Simulation summary

compound  space group  method  remark  result  lab value
CdCu2SiSe3S  #8  r2SCAN's bands fitted to HSE06's (with spin-orbit coupling)  -  energy gap E_g of the band structure used, at the HSE06+SOC level 1.64 eV  -
Nb2Zr6O17  #5  r2SCANh  -  calculated band gap 4.28 eV  -
SnCdAg2SeS3  #7  r2SCAN+rVV10  -  atomic volume 25.0 Å^3/atom  -
Cd3Te2S  P3m1  r2SCAN+rVV10  -  calculated band gap 0.55 eV  -
Ga2Ag2TeSe3  #5  AMSET without the carriers' screening of phonons (r2SCAN's bands fitted to HSE06's, with spin-orbit coupling)  -  AMSET-calculated hole mobility μ_h at 600 K 22 cm²/(V s); peak thermoelectric power factor (PF) for holes calculated with AMSET at 600 K 8.7 μW/(cm K²); thermoelectric power from AMSET for 10¹⁹ holes/cm³ at 600 K 359 uV/K; ZT_max (p-type, T = 600 K, κ_ph assumed) 0.37; AMSET-calculated p-type mobility at 600 K along the axis with the second-highest mobility 21 cm²/(V s); inverse hole lifetime due to polar phonons in the impurity-free crystal at 600 K 109.1 per ps  -
VTiN  #157  r²SCAN  -  bulk modulus B_0 249 GPa  -
Cu2La  #191  r²SCAN  -  atomic volume 20.6 Å^3/atom  volume 20.81 Å³/atom (diffraction)
Ba4ZrRu3O12  R-3m  r²SCAN  -  formation energy -2.45 eV atom⁻¹  -
CuGeAsTe  #160  Boltzmann equation in r2SCAN  without scattering by electrons; metallic, and in good metals electrons carry most of the heat; the lattice part leaves out scattering by electrons, so may be too high  electronic thermal conductivity at room temperature from the Wiedemann–Franz law (r2SCAN) 15.00 W/m·K; r2SCAN Boltzmann-transport lattice thermal conductivity anisotropy (highest/lowest direction) at room temperature 1.06; r2SCAN BTE phonon thermal conductivity κ_ph in the direction of poorest heat conduction at room temperature 12.32 W/m·K; Tr(κ_L)/3 (r2SCAN, T = 300 K) 12.8 W/m·K  -
GaY3Te2  #12  HSE  -  calculated band gap 0.00 eV  -
NbNa2F7  #15  r²SCAN  -  magnetic moment per atom 0.00 μ_B/atom  -
Ga3Pd4Ge  #146  r²SCAN  -  crystal density 9.85 g cm⁻³; E_compound − E_competing phases 16 meV atom⁻¹; E_coh per atom 4.18 eV atom⁻¹; density of states at the Fermi level 0.20 per eV per atom  -